Within r2SCANh, triclinic KNO in P-1, no. 2 is found to have an E$_f$ of -0.8 eV/atom. tetragonal LiBe$_3$O$_2$F$_3$ in I-4m2, no. 119 was studied in r2SCAN, where its E$_f$ equals -3.1 eV/atom. PtS2Br6 in P-1 was studied in r2SCAN+rVV10, where its E$_f$ equals -0.2 eV/atom. Within r2SCAN, rhombohedral Ba$_2$NbO$_3$(BO$_3$) in R3m, no. 160 is found to have an E$_f$ of -3.0 eV/atom. triclinic Cs$_2$Tl$_5$SbF$_{10}$ in P1, no. 1 was studied in r2SCAN+rVV10, where its E$_f$ equals -2.3 eV/atom. Within r2SCAN+rVV10, tetragonal Ac$_2$MgSb$_4$ in P-4m2, no. 115 is found to have an E$_f$ of -1.0 eV/atom. cubic Mg$_4$Ag$_7$Ga$_5$ in P-43m, no. 215 was studied in PBE, where its E$_f$ equals -0.1 eV/atom. triclinic Cs$_2$(ClO$_4$)$_2$·H$_2$O in P1, no. 1 was studied in r2SCAN+rVV10, where its E$_f$ equals -0.8 eV/atom. In the lab, ZrSiO4 (I41/amd) shows a formation enthalpy of -2024 kJ/mol, or -3.496 eV/atom (298 K, NIST-JANAF thermochemical tables). tetragonal ZrSiO$_4$ in I4$_1$/amd, no. 141 was studied in r2SCAN+rVV10, where its E$_f$ equals -3.5 eV/atom. monoclinic CsSnVSe$_4$ in P2$_1$, no. 4 was studied in PBE, where its E$_f$ equals -0.8 eV/atom. Within r2SCAN, hexagonal Zr$_6$FeSb$_2$ in P-62m, no. 189 is found to have an E$_f$ of -0.5 eV/atom. orthorhombic Cr$_3$VS$_6$ in Imm2, no. 44 was studied in r2SCAN, where its E$_f$ equals -1.0 eV/atom. hexagonal Zr$_2$MnFe$_3$ in P6$_3$/mmc, no. 194 was studied in r2SCAN, where its E$_f$ equals -0.2 eV/atom. Within r2SCAN+rVV10, monoclinic Rb$_2$PtS$_7$ in P2$_1$/m, no. 11 is found to have an E$_f$ of -0.5 eV/atom. Within r2SCAN, 6H-CsMnF$_3$ is found to have an E$_f$ of -3.0 eV/atom. Within r2SCAN, triclinic FeAu(CO$_3$)$_2$ in P-1, no. 2 is found to have an E$_f$ of -1.2 eV/atom. monoclinic Zr$_2$CrFeGe$_2$ in P2$_1$/m, no. 11 was studied in r2SCAN, where its E$_f$ equals -0.6 eV/atom. In the lab, Gd2Ti2O7 (Fd-3m) shows a formation enthalpy of -3.602 eV/atom (high-temperature oxide melt solution calorimetry). Within r2SCAN+U, Gd2Ti2O7 in Fd-3m is found to have an E$_f$ of -3.6 eV/atom. orthorhombic GdCr$_2$B$_6$ in Immm, no. 71 was studied in r2SCAN, where its E$_f$ equals -0.5 eV/atom. monoclinic Fe$_2$In$_2$Cr$_7$S$_{16}$ in Pm, no. 6 was studied in r2SCAN, where its E$_f$ equals -0.9 eV/atom. Within r2SCAN, tetragonal Cr$_2$SnO$_6$ in P4$_2$/mnm, no. 136 is found to have an E$_f$ of -2.0 eV/atom. Within PBE0, CO2 in Cmce is found to have an E$_f$ of -1.3 eV/atom. Within PBEsol, LiCrS2 in P-3m1 is found to have an E$_f$ of -1.0 eV/atom. monoclinic (C$_6$H$_8$N$_2$)(I$_2$) in C2/m, no. 12 was studied in r2SCAN+D4, where its E$_f$ equals 0.0 eV/atom. Within r2SCAN, BaTh2FeAs6 in P2_1/m, no. 11 is found to have an E$_f$ of -1.0 eV/atom. Within PBE, tetragonal Na$_2$MnAsCl in P4/nmm, no. 129 is found to have an E$_f$ of -1.0 eV/atom. Experiment gives ZnS (zincblende, F-43m) a formation enthalpy of -206 kJ/mol (298.15 K). Within r2SCANh, 4H-ZnS is found to have an E$_f$ of -1.0 eV/atom. Within HSEsol, orthorhombic TmAgSn$_2$Te$_4$ in Cmmm, no. 65 is found to have an E$_f$ of -0.6 eV/atom. Within r2SCAN, KFeF3 in R-3m is found to have an E$_f$ of -2.7 eV/atom. Within r2SCAN+rVV10, ThI3F in C2/m is found to have an E$_f$ of -2.1 eV/atom. Measurements on ZnSiP2 (I-42d) find a formation enthalpy of -123.9 kJ/mol. tetragonal ZnSiP$_2$ in P-4m2, no. 115 was studied in HSEsol, where its E$_f$ equals -0.3 eV/atom. antiperovskite Ba3PbN was studied in PBE, where its E$_f$ equals -0.5 eV/atom.